formula; space group; case; functional; result; observed
BaSi5PN9; Cm; -; r²SCAN; "theoretical density 3.84 g/cc; E_hull (compound itself excluded from the hull) 27 meV/atom; cohesive energy (E_coh) 5.73 eV atom⁻¹"; -
Cs2NiCdH6; Fm-3m; -; r2SCAN+rVV10; bulk modulus 18 GPa; -
HfCoGe; #62; nonmagnetic calculation; r²SCAN; E_f -0.61 eV atom⁻¹; -
NdTl; #63; -; GGA-PBE; average volume per atom 31.7 A^3/atom; NdTl (Pm-3m): volume = 28.49 Å³/atom (diffraction)
Pb2AlF4; I4/mmm; -; r²SCAN; E_f -2.63 eV atom⁻¹; -
LaCdSbO; #129; -; DD-r2SCANH with spin-orbit coupling; E_g^dir − E_g (DD-r2SCANH) 0.12 eV; -
BaHf2VN5; #71; -; r²SCAN; E_f -1.39 eV atom⁻¹; -
GdCo3Ga2; #191; -; r²SCAN; average volume per atom 14.9 A^3/atom; -
MnMoCl6; #1; -; r2SCAN+U+rVV10; E_f -1.28 eV atom⁻¹; -
Li4WO5; #79; -; HSE; theoretical minimum vertical gap between the valence and conduction bands 4.91 eV; Li4WO5 (P-1): optical gap = 4.12 eV (powder, absorption onset in UV-Vis diffuse reflectance)
ferric oxyhydroxide (FeO(OH)); #198; -; r2SCAN+U; average volume per atom 7.9 A^3/atom; FeO(OH) (Cmc21): volume = 9.31 Å³/atom (diffraction)
Cs2LiVCl6; P-3m1; -; r2SCAN+U+rVV10; "maximum local magnetic moment 1.74 μB; volume magnetization μ_0M 0.00 T; energetic preference for ferromagnetism over the lowest-lying alternative ordering -1 meV per magnetic atom"; -
pyroxmangite (manganese metasilicate); #2; -; r2SCAN+U; E_f -2.71 eV atom⁻¹; MnSiO3 (rhodonite, P-1): formation enthalpy = -1320.9 kJ/mol (298.15 K)
CaPb2TeO6; #14; -; HSE; theoretical minimum vertical gap between the valence and conduction bands 4.20 eV; -
SnCl2; Cm; -; HSE; theoretical energy band gap 3.91 eV; SnCl2 (Pnma): band gap = 3.9 eV
Ba(OH)F·H2O; #25; -; r2SCAN+rVV10; average volume per atom 9.9 A^3/atom; -